DFT results

cubic boron monoarsenide by GW (G0W0 from PBE) => calculated minimum direct band gap 4.106 eV [experimental value: smallest direct gap = 4.12 eV (zinc blende, 300 K, spectroscopic ellipsometry)]
ordered Sc0.5Al0.5N in #156 by HSE06 => calculated minimum direct band gap 4.615 eV
Li2ZnSnSe4 in #82, biaxially strained by +2% in the (001) plane by HSE06 => calculated minimum direct band gap 2.389 eV [experimental value: unstrained Li2ZnSnSe4 (monoclinic, Pc): band gap = 2.0 eV]
HfZrSnS6, sheet, +1.2% biaxial strain in its plane by PBEsol => calculated minimum direct band gap 1.028 eV